Relaxed structures from a DFT study of Cd on W's site in WO3 (P21/c)

They can include metastable forms and reference structures, such as a clean host or a free molecule. Learned potentials proposed many of the starting structures, and made any amorphous part.

A periodic cell (CdO120W39, charge -3, atomic moments summing to 0.9 μB), relaxed in r2SCAN with forces of up to 0.11 eV/Å left:
160
Lattice="5.0934 -10.3897 7.7434 -10.3788 -5.1948 -7.7494 5.4774 -10.3897 -7.7316" pbc="T T T"
Cd -3.724 -14.351 -13.63
O -1.065 -16.574 -11.539
O -6.443 -11.246 -11.498
O -3.722 -14.783 -11.365
O 0.017 -18.417 -9.925
O -2.593 -17.999 -9.927
W 1.527 -14.199 -9.946
O -5.292 -13.178 -9.855
O 0.001 -13.204 -9.899
O -2.582 -12.787 -9.877
W -3.755 -14.179 -9.737
W -1.065 -22.002 -9.398
O -2.24 -20.594 -9.382
W -1.068 -16.8 -9.394
O 0.466 -15.82 -9.429
W -6.37 -11.598 -9.374
W -1.066 -11.592 -9.391
O -4.842 -10.596 -9.409
O 0.469 -10.591 -9.368
O -2.22 -10.197 -9.428
O -2.202 -15.408 -9.278
O -7.542 -10.196 -9.345
O -4.865 -15.81 -9.23
O 1.534 -19.174 -7.78
O 1.508 -13.985 -7.805
O -3.768 -8.777 -7.808
O -1.081 -22.428 -7.696
O -1.08 -17.287 -7.697
O 4.138 -12.117 -7.724
O -6.418 -12.031 -7.668
O -1.137 -11.995 -7.681
O -6.38 -6.882 -7.725
O -3.768 -13.948 -7.636
O 4.756 -10.174 -6.18
O -0.114 -20.492 -6.052
W 1.456 -19.566 -6.067
O -2.67 -15.84 -6.062
O -0.091 -15.387 -6.074
W 1.417 -14.334 -6.08
O -5.356 -10.206 -6.091
O 0.003 -10.171 -6.065
W -3.904 -9.108 -6.081
W 1.454 -9.091 -6.057
O -7.967 -5.676 -6.116
O 2.596 -20.997 -6.012
O 2.586 -15.768 -6.012
O 5.191 -15.337 -6.014
O 2.597 -10.587 -6
O -2.634 -10.548 -6.006
O -5.364 -5.011 -6.048
W -3.852 -14.467 -5.872
O 0.414 -17.964 -5.55
O 0.359 -12.772 -5.616
O -4.863 -7.602 -5.604
O 0.372 -7.544 -5.581
W -1.171 -22.097 -5.452
O -2.295 -18.395 -5.547
O 2.99 -18.379 -5.547
W -1.141 -16.987 -5.546
W 4.112 -16.939 -5.522
O -2.291 -13.176 -5.487
O 2.948 -13.208 -5.543
O -4.94 -12.775 -5.483
O 5.708 -12.723 -5.543
W -6.44 -11.791 -5.519
W 4.139 -11.808 -5.478
W -1.22 -11.745 -5.528
O -7.51 -8.169 -5.495
O -2.284 -7.995 -5.546
O 2.976 -7.954 -5.508
W -6.582 -6.571 -5.542
W -1.203 -6.554 -5.529
O 3.163 -23.601 -5.385
O 0.352 -22.932 -5.341
O -3.874 -14.653 -3.959
O 1.414 -19.826 -3.911
O 1.358 -14.612 -3.919
O 6.674 -14.634 -3.89
O -3.885 -9.432 -3.924
O 1.39 -9.391 -3.893
O -3.929 -4.229 -3.924
O 4.155 -21.692 -3.783
O -1.188 -16.58 -3.837
O 4.081 -16.572 -3.8
O 4.104 -11.41 -3.753
O -6.553 -11.271 -3.839
O -1.134 -11.32 -3.818
O -1.207 -6.175 -3.81
O -5.509 -13.153 -2.334
O -2.741 -12.751 -2.338
W 1.342 -19.4 -2.204
W 6.647 -19.409 -2.181
O -0.178 -18.414 -2.216
O -2.78 -18.009 -2.207
O 2.504 -18 -2.183
O 7.784 -17.987 -2.182
W 1.337 -14.215 -2.206
W 6.639 -14.21 -2.183
O -0.185 -13.213 -2.152
O 2.488 -12.824 -2.181
W -3.94 -9.015 -2.218
W 1.349 -9.013 -2.178
O -2.78 -7.609 -2.193
O 2.499 -7.601 -2.16
W 1.352 -3.82 -2.203
O -0.183 -2.831 -2.215
O -2.799 -2.423 -2.223
O 5.11 -18.407 -2.136
O 5.104 -13.214 -2.146
O -0.183 -8.013 -2.14
W -3.949 -14.094 -2.043
O 8.142 -20.604 -1.668
W -1.262 -16.8 -1.675
W 4.028 -16.809 -1.654
O -5.043 -15.81 -1.728
O 0.285 -15.825 -1.687
O 5.552 -15.805 -1.657
O -2.393 -15.415 -1.734
O 2.873 -15.41 -1.704
W -1.263 -11.606 -1.669
O -5.016 -10.602 -1.689
O -2.412 -10.2 -1.696
O 2.857 -10.222 -1.687
W -1.268 -6.41 -1.66
O 0.258 -5.412 -1.673
O -2.422 -5.011 -1.712
W 4.026 -11.621 -1.623
O 0.272 -10.6 -1.644
O -3.967 -13.873 -0.3
O 6.656 -19.114 -0.029
O 1.314 -14.005 -0.049
O 6.571 -13.911 -0.039
O -1.365 -12.025 0.037
O 1.363 -8.743 -0.037
O 1.305 -3.543 -0.031
O 3.948 -17.198 0.061
O 3.882 -12.085 0.074
O -1.343 -6.794 0.055
O 7.661 -15.749 1.625
O -0.27 -10.123 1.644
O 2.359 -5.45 1.633
O 2.402 -15.784 1.729
O 4.996 -15.347 1.695
W 1.206 -14.361 1.672
W 6.525 -14.355 1.663
O 2.389 -10.59 1.714
O 4.982 -10.219 1.674
W 1.25 -9.163 1.67
W 1.294 -4 1.67
O 0.261 -12.723 2.129
O 2.789 -13.229 2.217
O 5.46 -12.76 2.218
W -1.35 -11.778 2.243
W 3.899 -11.8 2.215
O 2.78 -7.994 2.246
O 0.177 -7.543 2.159
O 6.515 -14.645 3.838
O 1.185 -9.417 3.836
O 3.836 -11.372 3.918
W 3.846 -11.619 6.074

A periodic cell (CdO120W39, charge -1, atomic moments summing to 0.9 μB), relaxed in r2SCAN:
160
Lattice="5.0934 -10.3897 7.7434 -10.3788 -5.1948 -7.7494 5.4774 -10.3897 -7.7316" pbc="T T T"
Cd -3.781 -14.306 -13.854
O -1.103 -16.513 -11.572
O -3.754 -14.735 -11.552
O -6.422 -11.242 -11.488
W 1.601 -14.226 -9.956
O -2.591 -12.774 -9.965
O -0.02 -18.388 -9.936
O -2.63 -17.947 -9.929
W -3.771 -14.175 -9.923
O -5.303 -13.161 -9.922
O 0.015 -13.222 -9.911
O 0.456 -15.798 -9.453
O -2.25 -20.531 -9.422
W -1.083 -16.758 -9.414
O -2.233 -15.362 -9.373
W -1.005 -11.695 -9.428
W -6.36 -11.57 -9.381
O -4.832 -10.586 -9.402
O 0.447 -10.589 -9.396
O -7.531 -10.168 -9.36
O -2.2 -10.212 -9.444
W -1.126 -21.923 -9.34
O -4.86 -15.763 -9.317
O 1.497 -19.142 -7.78
O 1.508 -13.966 -7.811
O -3.763 -13.896 -7.764
O -3.787 -8.765 -7.801
O -1.111 -17.201 -7.708
O 4.112 -12.122 -7.72
O -6.422 -12.005 -7.674
O -1.157 -12.026 -7.714
O -6.319 -6.936 -7.724
O -1.221 -22.285 -7.632
O 4.722 -10.165 -6.208
O -7.937 -5.583 -6.234
W 1.437 -19.544 -6.068
O -2.679 -15.753 -6.059
O -0.092 -15.361 -6.06
W -3.852 -14.373 -6.075
W 1.418 -14.305 -6.086
O -0.011 -10.167 -6.077
W -3.922 -9.072 -6.067
W 1.428 -9.062 -6.062
O -5.345 -4.988 -6.071
O 2.586 -20.959 -6.038
O -0.128 -20.453 -6.018
O 2.593 -15.741 -6.017
O 5.204 -15.339 -6.008
O 2.573 -10.573 -6.013
O -2.639 -10.525 -6.019
O -5.362 -10.192 -6.043
O -2.318 -18.33 -5.575
O -4.917 -12.769 -5.559
O 0.324 -12.76 -5.63
O -4.894 -7.576 -5.597
O 0.348 -7.531 -5.581
W -6.603 -6.516 -5.568
O 3.101 -23.577 -5.532
W -1.205 -22.074 -5.452
O 2.969 -18.348 -5.539
O 0.389 -17.93 -5.526
W -1.145 -16.944 -5.533
W 4.094 -16.92 -5.511
O -2.339 -13.157 -5.49
O 2.921 -13.178 -5.532
O 5.684 -12.717 -5.55
W -6.438 -11.786 -5.499
W 4.124 -11.782 -5.483
W -1.242 -11.717 -5.538
O -7.548 -8.093 -5.495
O -2.312 -7.961 -5.547
O 2.945 -7.936 -5.495
W -1.22 -6.523 -5.526
O 0.32 -22.921 -5.439
O 1.449 -19.831 -3.902
O -3.961 -14.652 -3.935
O 1.364 -14.59 -3.914
O 6.645 -14.588 -3.882
O -3.9 -9.406 -3.909
O 1.377 -9.375 -3.899
O -3.894 -4.226 -3.934
O 4.113 -21.725 -3.812
O -1.232 -16.548 -3.815
O 4.072 -16.548 -3.791
O -6.435 -11.437 -3.761
O 4.083 -11.367 -3.765
O -1.161 -11.312 -3.828
O -1.23 -6.156 -3.806
O -2.712 -12.824 -2.372
W 1.49 -19.485 -2.185
W 6.658 -19.399 -2.179
O -0.16 -18.45 -2.219
O -2.796 -17.959 -2.162
O 2.513 -17.992 -2.182
O 7.855 -18.004 -2.183
W -3.692 -14.33 -2.217
W 1.344 -14.175 -2.208
W 6.593 -14.139 -2.181
O -0.19 -13.197 -2.16
O 5.056 -13.178 -2.161
O 2.478 -12.775 -2.19
W -3.974 -8.988 -2.206
W 1.352 -8.979 -2.191
O -0.211 -8.004 -2.157
O -2.803 -7.595 -2.166
O 2.476 -7.566 -2.171
W 1.349 -3.797 -2.188
O -0.194 -2.824 -2.199
O -2.789 -2.408 -2.244
O 5.142 -18.372 -2.136
O -5.452 -13.319 -1.77
O 8.137 -20.605 -1.656
W -1.118 -16.978 -1.688
W 4.035 -16.772 -1.651
O -4.995 -15.837 -1.656
O 0.266 -15.813 -1.687
O 2.86 -15.389 -1.697
W -1.26 -11.575 -1.687
O -5.044 -10.589 -1.655
O 0.257 -10.577 -1.659
O -2.452 -10.215 -1.71
O 2.842 -10.173 -1.679
W -1.248 -6.427 -1.657
O 0.257 -5.402 -1.682
O -2.417 -5.002 -1.704
O 5.549 -15.768 -1.65
O -2.372 -15.405 -1.635
W 4.011 -11.569 -1.638
O -4.523 -13.459 -0.612
O 1.322 -13.961 -0.06
O 6.646 -19.093 -0.034
O 6.548 -13.894 -0.05
O -1.362 -12.001 0.017
O 1.328 -8.712 -0.044
O 1.316 -3.565 -0.015
O 3.948 -17.175 0.058
O 3.904 -12.02 0.059
O -1.328 -6.786 0.058
O 5.002 -10.163 1.637
O -0.276 -10.125 1.635
O 2.413 -15.743 1.71
O 7.641 -15.694 1.684
O 4.987 -15.316 1.717
W 1.211 -14.328 1.657
W 6.501 -14.304 1.666
O 2.395 -10.544 1.707
W 1.222 -9.135 1.661
O 2.396 -5.416 1.733
W 1.282 -3.98 1.694
O 0.239 -12.718 2.136
O 2.79 -13.171 2.219
O 5.455 -12.708 2.208
W -1.372 -11.773 2.204
W 3.892 -11.743 2.223
O 2.785 -7.978 2.232
O 0.166 -7.538 2.178
O 6.515 -14.577 3.847
O 1.196 -9.399 3.842
O 3.868 -11.314 3.928
W 3.859 -11.605 6.091

A periodic cell (CdO120W39, charge +1, atomic moments summing to 0.9 μB), relaxed in r2SCAN with forces of up to 0.14 eV/Å left:
160
Lattice="5.0934 -10.3897 7.7434 -10.3788 -5.1948 -7.7494 5.4774 -10.3897 -7.7316" pbc="T T T"
Cd -3.64 -14.363 -13.557
O -1.081 -16.527 -11.565
O -3.74 -14.884 -11.464
O -6.38 -11.162 -11.462
O -5.239 -13.148 -9.961
O -2.527 -12.831 -9.991
W -1.046 -21.907 -9.917
O 0.058 -18.398 -9.937
O -2.557 -18.012 -9.93
W -3.725 -14.196 -9.871
W 1.555 -14.215 -9.931
O 0.064 -13.185 -9.914
W -6.331 -11.563 -9.468
O -2.193 -20.617 -9.431
W -1.054 -16.806 -9.4
O 0.479 -15.798 -9.442
W -1.045 -11.59 -9.419
O -4.824 -10.574 -9.385
O -2.219 -10.216 -9.437
O -4.858 -15.769 -9.27
O -2.211 -15.419 -9.312
O -7.501 -10.202 -9.325
O -0.97 -22.653 -7.831
O 1.554 -19.189 -7.787
O 1.529 -13.988 -7.773
O -3.77 -13.872 -7.788
O -3.728 -8.735 -7.811
O -0.536 -23.967 -7.746
O -1.064 -17.286 -7.707
O -6.373 -12.102 -7.7
O -1.112 -12.012 -7.715
O 4.21 -11.946 -7.655
O -6.333 -6.904 -7.73
O -2.654 -15.817 -6.178
O -7.916 -5.619 -6.231
O -0.067 -20.526 -6.061
W 1.544 -19.563 -6.072
O -0.12 -15.417 -6.128
W -3.772 -14.422 -6.111
W 1.352 -14.395 -6.07
O -5.276 -10.224 -6.136
W -3.866 -9.06 -6.087
W 1.535 -9.082 -6.053
O 2.635 -21.001 -6.029
O 2.591 -15.774 -5.999
O 5.211 -15.318 -6.008
O -2.538 -10.501 -6.032
O 2.999 -10.387 -6.027
O 0.182 -10.281 -6.039
O -5.312 -4.995 -6.034
W -6.398 -11.833 -5.815
O 2.995 -18.369 -5.564
O -2.298 -13.176 -5.578
O 0.366 -12.825 -5.585
O 5.702 -12.612 -5.62
O -4.878 -7.602 -5.606
O 0.377 -7.618 -5.611
W -6.563 -6.529 -5.557
O -2.303 -18.395 -5.541
O 0.397 -17.981 -5.523
W -1.134 -17.026 -5.535
W 4.147 -16.901 -5.526
O -4.912 -12.793 -5.529
W 4.03 -11.879 -5.484
W -1.2 -11.727 -5.548
O -7.53 -8.107 -5.489
O -2.285 -7.965 -5.529
O 2.957 -7.822 -5.507
W -1.164 -6.552 -5.532
O 3.208 -23.585 -5.413
W -1.135 -22.013 -5.421
O 2.967 -13.261 -5.434
O 0.294 -23.029 -5.343
O -3.724 -14.703 -4.006
O -6.527 -11.194 -3.96
O 1.428 -19.833 -3.909
O 1.349 -14.644 -3.912
O 6.681 -14.602 -3.904
O -3.855 -9.427 -3.934
O 1.482 -9.401 -3.903
O -3.849 -4.197 -3.911
O 4.193 -21.673 -3.793
O 4.102 -16.556 -3.806
O -1.24 -16.535 -3.847
O -1.206 -11.394 -3.822
O 4.111 -11.373 -3.792
O -1.143 -6.166 -3.822
O -5.419 -13.187 -2.512
W -3.93 -14.245 -2.339
W 1.379 -19.363 -2.214
W 6.641 -19.405 -2.207
O -0.138 -18.368 -2.228
O -2.744 -18.015 -2.209
O 2.556 -17.995 -2.21
O 7.847 -18.011 -2.232
W 1.351 -14.2 -2.211
W 6.62 -14.177 -2.196
O -0.172 -13.196 -2.173
O 5.117 -13.178 -2.184
O 2.515 -12.815 -2.205
W -3.893 -8.998 -2.231
W 1.382 -8.993 -2.197
O -0.143 -7.999 -2.177
O -2.73 -7.617 -2.207
O 2.542 -7.588 -2.184
W 1.358 -3.805 -2.208
O -0.148 -2.798 -2.184
O 5.153 -18.375 -2.147
O -2.781 -12.867 -2.108
O -2.732 -2.415 -2.135
O -5.006 -10.634 -1.76
O 8.176 -20.587 -1.683
W -1.26 -16.793 -1.658
W 4.046 -16.778 -1.651
O -5.014 -15.767 -1.746
O 0.251 -15.781 -1.682
O 5.576 -15.779 -1.657
O 2.876 -15.403 -1.692
O 0.269 -10.584 -1.683
O -2.419 -10.239 -1.695
O 2.862 -10.209 -1.668
W -1.222 -6.402 -1.657
O 0.302 -5.402 -1.664
O -2.386 -5.017 -1.705
O 5.588 -20.971 -1.642
O -2.47 -15.412 -1.59
W -1.23 -11.611 -1.646
W 4.032 -11.589 -1.626
O 6.59 -13.909 -0.067
O -4.682 -13.655 -0.134
O 6.707 -19.14 -0.03
O 1.337 -13.984 -0.049
O 1.384 -8.724 -0.049
O 1.325 -3.524 -0.037
O 3.969 -17.2 0.051
O -1.275 -12.007 0.064
O 3.926 -12.049 0.067
O -1.302 -6.795 0.051
O 7.729 -15.721 1.571
W 6.542 -14.35 1.632
O -0.256 -10.116 1.609
O 2.404 -5.393 1.595
O 2.46 -15.762 1.723
O 5.048 -15.379 1.673
W 1.257 -14.354 1.667
O 2.439 -10.547 1.711
O 5.061 -10.175 1.669
W 1.25 -9.159 1.652
W 1.312 -3.949 1.665
O 2.838 -13.196 2.211
O 5.492 -12.756 2.187
O 0.324 -12.708 2.159
W -1.276 -11.78 2.24
W 3.936 -11.778 2.216
O 2.807 -7.955 2.221
O 0.191 -7.543 2.162
O 6.53 -14.638 3.837
O 1.196 -9.408 3.816
O 3.891 -11.36 3.926
W 3.829 -11.607 6.083

A periodic cell (CdO48W15, charge +4), relaxed in HSE06 with forces of up to 0.50 eV/Å left:
64
Lattice="0 -10.3897 0 10.5708 0 0.0118 5.0934 -5.1948 7.7434" pbc="T T T"
O 9.039 -1.514 0.027
O 9.604 -6.891 0.106
O 3.861 -6.663 0.197
O 2.462 -10.961 1.396
O 7.535 -5.396 1.633
O 5.074 -4.814 1.644
W 6.361 -9.294 1.699
W 11.552 -3.712 1.688
W 6.67 -3.572 1.697
O 9.896 -9.989 1.763
O 10.26 -4.955 1.762
O 7.441 -10.766 1.885
O 4.861 -10.204 1.904
Cd 1.278 -9.382 1.875
O 7.979 -8.047 1.873
W 8.863 -6.494 1.939
O 2.22 -5.52 1.928
O 2.814 -3.11 2.031
O 10.694 -2.172 1.992
O 5.448 -7.574 2.134
O 1.552 -6.626 2.22
W 4.267 -6.277 2.15
O 5.51 -2.297 2.158
W 3.712 -1.503 2.171
W 9.125 -11.458 2.299
O 8.2 -2.846 2.256
O 2.435 -7.564 2.365
O 9.21 -6.485 3.64
O 6.479 -4.276 3.729
O 6.496 -9.261 3.819
O 11.66 -3.865 3.834
O 3.609 -11.623 3.902
O 4.037 -6.065 3.865
O 9.175 -11.372 4.048
O 11.868 -9.762 4.039
O 12.964 -7.674 5.411
W 6.398 -8.969 5.534
O 10.353 -8.098 5.536
W 6.467 -4.274 5.457
O 4.986 -13.307 5.565
O 4.93 -7.961 5.619
O 7.655 -7.672 5.64
W 11.613 -3.757 5.572
O 10.089 -13.106 5.731
W 12.005 -9.223 5.654
O 5.303 -10.646 5.847
O 10.582 -5.39 5.773
O 7.96 -5.14 5.824
O 12.86 -12.855 5.866
O 13.138 -5.044 5.902
W 4.013 -11.866 6.041
O 7.882 -10.296 6.01
W 9.329 -6.7 5.968
O 7.474 -12.956 6.109
W 14.216 -6.446 6.074
O 5.316 -5.481 6.104
W 9.201 -11.472 6.212
O 13.313 -10.319 6.215
O 10.647 -10.505 6.365
O 6.964 -13.455 7.197
O 11.468 -14.274 7.715
O 6.295 -8.883 7.693
O 11.859 -8.582 7.72
O 9.309 -6.867 7.681

A periodic cell (CdO48W15, charge +3, net moment 1 μB), relaxed in HSE06 with forces of up to 0.38 eV/Å left:
64
Lattice="0 -10.3897 0 10.5708 0 0.0118 5.0934 -5.1948 7.7434" pbc="T T T"
O 3.823 -6.782 0.109
O 9.473 -6.783 0.058
O 9.167 -1.679 0.104
O 2.584 -10.589 1.019
O 7.97 -10.37 1.644
O 9.216 -10.002 1.559
O 7.637 -5.377 1.553
O 4.913 -4.918 1.626
W 6.452 -4.05 1.594
W 1.264 -3.857 1.65
W 6.397 -8.764 1.71
O 5.19 -10.187 1.77
O 2.304 -5.349 1.756
O 10.262 -4.847 1.841
Cd 11.797 -9.182 1.963
O 2.761 -2.683 1.97
W 4.074 -11.75 2.126
O 7.984 -7.854 2.107
O 5.406 -7.366 2.132
O 10.807 -2.231 2.167
O 10.605 -7.487 2.324
W 3.729 -6.428 2.324
W 9.231 -6.426 2.277
O 8.022 -2.928 2.27
O 5.488 -2.433 2.312
W 9.149 -1.605 2.259
O 2.902 -7.928 2.416
O 3.744 -11.354 3.779
O 6.549 -9.257 3.769
O 6.503 -4.439 3.817
O 11.824 -4.053 3.838
O 9.083 -11.443 3.895
O 11.784 -9.796 4.016
O 8.966 -6.082 3.978
O 3.867 -6.008 4.012
O 10.337 -7.996 5.426
O 5.012 -13.197 5.521
W 6.442 -8.966 5.491
O 12.991 -7.758 5.528
W 6.409 -3.949 5.454
W 11.703 -3.758 5.543
O 10.25 -13.084 5.594
W 11.873 -9.189 5.619
O 5.005 -7.875 5.566
O 7.639 -13.062 5.677
O 12.992 -12.882 5.672
O 7.694 -7.665 5.66
O 5.25 -10.517 5.873
O 10.535 -5.309 5.942
O 7.782 -10.34 5.983
W 9.33 -6.644 6.025
W 14.478 -11.685 6.108
W 14.328 -6.42 6.143
O 13.091 -5.13 6.124
W 9.05 -11.613 6.169
O 10.469 -10.518 6.193
O 13.183 -10.35 6.222
O 5.234 -5.292 6.231
O 7.788 -5.173 6.485
O 8.132 -14.957 7.737
O 11.604 -13.898 7.721
O 6.314 -8.842 7.679
O 11.634 -8.696 7.687
O 9.412 -6.946 7.732

A periodic cell (CdO48W15, charge +2), relaxed in HSE06 with forces of up to 0.44 eV/Å left:
64
Lattice="0 -10.3897 0 10.5708 0 0.0118 5.0934 -5.1948 7.7434" pbc="T T T"
O 3.046 -9.739 0.003
O 9.149 -1.743 0.015
O 3.843 -6.786 0.123
O 9.47 -6.789 0.058
O 2.595 -10.55 1.032
O 7.682 -5.335 1.548
O 7.967 -10.394 1.604
O 9.383 -10.09 1.584
O 4.978 -4.971 1.635
W 6.475 -4.026 1.58
O 5.252 -10.25 1.748
W 6.493 -8.835 1.7
W 1.256 -3.812 1.662
O 2.351 -5.273 1.764
O 10.265 -4.831 1.848
Cd 11.647 -9.232 1.929
O 2.705 -2.613 2.003
W 4.069 -11.721 2.139
O 8.007 -7.833 2.126
O 5.38 -7.507 2.13
O 10.74 -2.207 2.129
O 7.924 -2.802 2.22
W 9.106 -11.876 2.313
O 2.785 -7.907 2.332
W 3.736 -6.479 2.27
W 9.241 -6.391 2.303
O 5.407 -2.483 2.324
O 10.621 -7.434 2.363
O 3.762 -11.307 3.795
O 6.574 -9.29 3.796
O 6.538 -4.416 3.826
O 11.796 -4.034 3.842
O 9.061 -11.493 4
O 11.776 -9.811 4
O 3.891 -6.067 3.962
O 8.963 -6.049 4.005
O 10.316 -8.01 5.428
O 4.992 -13.196 5.502
W 6.453 -8.976 5.504
O 5.005 -7.895 5.538
O 12.972 -7.764 5.472
W 6.395 -3.945 5.463
O 10.24 -13.122 5.643
W 11.863 -9.181 5.598
W 11.72 -3.767 5.555
O 7.608 -13.054 5.742
O 12.984 -12.863 5.657
O 7.687 -7.653 5.659
O 5.271 -10.528 5.901
O 7.805 -10.328 6.025
W 9.324 -6.639 6.036
O 10.549 -5.329 5.968
W 14.474 -11.671 6.112
W 14.34 -6.439 6.111
O 13.099 -5.128 6.07
W 9.062 -11.623 6.171
O 10.487 -10.544 6.19
O 13.193 -10.334 6.218
O 5.249 -5.295 6.229
O 7.802 -5.164 6.497
O 11.654 -13.897 7.714
O 6.314 -8.817 7.685
O 11.62 -8.698 7.661
O 9.383 -6.957 7.741

A periodic cell (CdO48W15, charge +1, net moment 1 μB), relaxed in HSE06 with forces of up to 0.28 eV/Å left:
64
Lattice="0 -10.3897 0 10.5708 0 0.0118 5.0934 -5.1948 7.7434" pbc="T T T"
O 6.851 -8.901 0.037
O 4.105 -1.763 0.036
O 9.852 -8.3 0.077
O 3.759 -6.894 0.119
O 9.158 -1.632 0.062
O 2.653 -10.661 1.506
O 7.713 -5.368 1.604
O 5.014 -5.14 1.563
W 6.403 -4.057 1.64
O 5.364 -10.388 1.737
W 1.419 -3.817 1.731
W 6.764 -8.938 1.774
O 10.309 -4.823 1.803
W 4.054 -11.608 1.919
O 8.22 -10.393 1.869
O 2.388 -5.385 1.893
O 5.432 -7.714 2.029
O 10.781 -2.169 1.996
Cd 11.705 -9.27 2.055
O 8.05 -7.79 2.246
O 2.798 -2.766 2.215
W 3.819 -6.634 2.259
O 8 -2.897 2.277
O 5.415 -2.598 2.252
W 9.087 -1.55 2.318
O 2.839 -8.03 2.405
O 10.571 -7.434 2.438
W 9.301 -6.244 2.36
O 3.831 -11.269 3.839
O 6.543 -9.389 3.841
O 6.521 -4.444 3.797
O 11.693 -4.08 3.879
O 9.236 -11.637 4.038
O 4.05 -6.252 3.951
O 11.635 -9.783 4.117
O 9.045 -5.91 4.063
O 4.959 -13.197 5.322
W 6.374 -3.914 5.43
O 10.245 -7.922 5.507
O 12.964 -7.773 5.537
O 7.611 -13.022 5.628
O 12.978 -12.883 5.594
W 3.843 -11.515 5.615
W 6.634 -9.123 5.569
O 7.69 -7.674 5.571
W 11.889 -3.916 5.601
W 11.65 -9.021 5.674
O 5.033 -8.027 5.731
O 10.304 -13.235 5.867
O 13.169 -5.187 5.901
O 5.315 -10.581 5.986
O 7.894 -10.371 5.959
W 14.485 -6.615 6.098
W 9.096 -6.359 6.086
O 5.258 -5.358 6.135
O 10.559 -5.35 6.121
W 9.194 -11.81 6.176
O 13.212 -10.34 6.165
O 10.487 -10.584 6.298
O 7.81 -5.12 6.276
O 5.649 -13.591 7.734
O 14.529 -12.202 7.713
O 6.572 -8.872 7.741
O 11.647 -8.734 7.703

A periodic cell (CdO48W15), relaxed in HSE06 with forces of up to 0.51 eV/Å left:
64
Lattice="0 -10.3897 0 10.5708 0 0.0118 5.0934 -5.1948 7.7434" pbc="T T T"
O 9.442 -6.846 0.025
O 3.909 -6.676 0.07
O 2.505 -10.647 0.922
O 7.677 -5.323 1.501
O 9.996 -10.213 1.638
W 6.589 -3.906 1.567
W 6.475 -9.109 1.664
O 5.032 -4.863 1.694
W 1.173 -3.921 1.657
O 7.513 -10.561 1.797
O 4.912 -10.103 1.764
O 2.411 -5.223 1.802
O 10.246 -4.948 1.792
Cd 11.766 -9.115 1.916
O 2.623 -2.586 2.002
W 3.939 -11.731 2.149
O 7.998 -7.932 2.069
O 5.468 -7.483 2.116
O 7.904 -2.729 2.14
O 10.607 -2.389 2.138
W 9.177 -11.65 2.229
O 2.852 -7.806 2.232
W 3.953 -6.462 2.249
W 9.131 -6.512 2.285
O 5.363 -2.377 2.26
O 10.603 -7.395 2.45
O 3.698 -11.347 3.844
O 6.455 -9.243 3.831
O 6.589 -4.333 3.821
O 11.759 -4.029 3.839
O 9.097 -11.408 3.972
O 11.908 -9.769 4.004
O 3.995 -6.066 3.974
O 8.838 -6.091 3.982
O 10.29 -8.028 5.377
O 4.936 -13.208 5.465
W 6.404 -8.973 5.544
O 12.954 -7.676 5.451
W 6.398 -3.891 5.454
O 10.176 -13.133 5.627
W 11.895 -9.121 5.589
O 4.944 -7.902 5.617
W 11.674 -3.761 5.55
O 12.896 -12.809 5.675
O 7.636 -7.638 5.674
O 7.554 -12.967 5.777
O 5.283 -10.573 5.899
O 10.543 -5.359 5.882
O 7.83 -10.268 5.981
W 9.294 -6.653 5.983
O 13.12 -5.055 5.988
W 14.438 -11.671 6.084
W 9.091 -11.561 6.106
O 10.545 -10.528 6.127
W 14.354 -6.368 6.071
O 13.239 -10.266 6.238
O 5.282 -5.266 6.223
O 7.836 -5.11 6.414
O 11.635 -8.649 7.616
O 8.069 -14.949 7.721
O 11.6 -14.048 7.675
O 6.288 -8.874 7.668
O 9.363 -6.94 7.688
O 14.186 -6.8 7.736

A periodic cell (CdO48W15, charge -1, net moment 1 μB), relaxed in HSE06 with forces of up to 0.16 eV/Å left:
64
Lattice="0 -10.3897 0 10.5708 0 0.0118 5.0934 -5.1948 7.7434" pbc="T T T"
O 4.136 -1.64 0.037
O 9.284 -6.626 0.103
O 10.024 -10.274 1.359
O 2.601 -10.693 1.646
O 4.996 -4.963 1.55
W 6.451 -3.906 1.602
Cd 1.19 -9.056 1.662
W 6.588 -9.126 1.698
O 2.391 -5.416 1.73
O 7.676 -5.264 1.687
W 1.298 -3.978 1.675
O 7.823 -10.516 1.777
O 5.167 -10.224 1.838
O 10.291 -4.852 1.858
O 8.062 -7.902 2.138
O 5.531 -7.549 2.091
O 2.842 -2.873 2.14
O 10.824 -2.295 2.064
W 9.224 -11.827 2.223
W 3.865 -11.741 2.234
O 2.935 -7.961 2.223
W 3.962 -6.576 2.199
O 8.062 -2.786 2.211
O 5.509 -2.395 2.161
W 9.161 -6.451 2.305
O 10.655 -7.338 2.355
O 6.602 -9.318 3.846
O 6.403 -4.273 3.831
O 9.299 -11.403 3.92
O 11.724 -9.618 3.938
O 3.992 -6.14 3.899
O 11.861 -4.119 3.863
O 3.87 -11.519 3.995
O 8.953 -6.093 4.022
O 7.745 -12.914 5.371
O 12.9 -7.641 5.407
W 11.773 -9.018 5.534
O 4.937 -8.049 5.534
O 10.187 -8.01 5.506
W 6.68 -3.948 5.521
O 10.315 -13.185 5.633
W 6.477 -9.024 5.555
W 11.814 -3.831 5.576
O 12.991 -12.834 5.687
O 7.605 -7.626 5.712
O 4.981 -13.327 5.995
O 5.361 -10.615 5.965
O 7.937 -10.296 5.984
W 14.457 -6.46 6.042
O 10.621 -5.392 5.979
O 13.22 -5.093 6.015
W 9.174 -11.622 6.058
W 14.392 -11.546 6.135
O 13.249 -10.172 6.099
W 9.225 -6.518 6.077
O 5.361 -5.452 6.096
O 10.621 -10.574 6.151
O 7.942 -5.054 6.211
O 5.888 -13.447 7.124
O 11.684 -8.681 7.645
O 11.716 -14.079 7.708
O 9.007 -12.044 7.74
O 6.394 -8.895 7.689
O 14.263 -6.97 7.685
